Simulation summary

Crystal & Space group & System & Method & Result & experiment \\
\hline
L21 Ru2FeSn (110) & - & d_slab = 6.5 Å & PBEsol & density of states within about 0.2 eV of the Fermi level 1.075 states/eV per atom; spin polarisation near the Fermi level 11.66 %; largest spin moment on one atom 2.922 μB & - \\
2H-CuInO2 (11-20) & P6_3/mmc & d_slab = 6.7 Å & PBE & surface energy 0.77 J/m² & - \\
monoclinic HfSn3Se8 & P2/m & freestanding sheet, 2-layer slab & PBE+D3(BJ) & mean distance to the nearest neighbour 2.705 Å; height between the outermost atoms 9.316 Å; mean spacing of the layers 6.075 Å & - \\
monoclinic In3GaAlPAs4 & Cm & - & PET-OMat-S (machine-learned potential) & formation energy -0.30 eV per atom & - \\
IrNiSi2 & Pmc21 & (010) surface, 12.0 Å film & PBE & density of states within about 0.2 eV of the Fermi level 0.363 states/eV per atom & - \\
corundum-type V2O3 & R-3c & neutral O vacancy, 40-atom cell, V-rich & PBE & formation energy 1.30 eV & - \\
orthorhombic In2AlP2Sb (010) & Imm2 & d_slab = 6.3 Å & PET-OMat-S (machine-learned potential) & surface energy 0.58 J/m² & - \\
rhombohedral GaInO3 & R-3 & - & SevenNet-l3i5 (machine-learned potential) & volume 11.6 Å³ per atom & GaInO3 (P63/mmc): volume = 11.42 Å³/atom (diffraction) \\
trigonal Ga2AlP2As & P3m1 & neutral Ga self-interstitial (Ga(i)), 24 atoms per supercell, pure elements as reference & PET-OMat-S (machine-learned potential) & formation energy 2.93 eV & - \\
hexagonal MgLaGa & P-62m & - & PBE+D3(BJ) & density of states within about 0.4 eV of the Fermi level 0.537 states/eV per atom & - \\
monoclinic MgCu2O4 & C2/c & neutral Mg monovacancy (V(Mg)), supercell size: 28 atoms & PBE & mean outward shift of the defect site's first shell of neighbours 0.148 Å; largest shift of a host atom 0.213 Å & - \\
Li & - & (11-20) film, about 8 Å thick, with Y for the outermost Li & r2SCAN & work function 3.17 eV & - \\
tetragonal Hf2SiAs3 & P-4m2 & - & rev-vdW-DF2 & density of states within about 0.4 eV of the Fermi level 0.300 states/eV per atom & - \\
trigonal TiO2 & P3_121 & - & PET-OMAD-S (machine-learned potential) & volume 19.6 Å³ per atom & TiO2 (P42/mnm): volume = 10.40 Å³/atom (diffraction) \\
hexagonal HfVN2 (11-20) & P-6m2 & d_slab = 5.9 Å & PBEsol & density of states within about 0.2 eV of the Fermi level 0.711 states/eV per atom & - \\
monoclinic Zn3Cd2HgS6 & Pm & - & MACE-MPA-0+D3(BJ) (machine-learned potential) & formation energy -0.68 eV per atom & - \\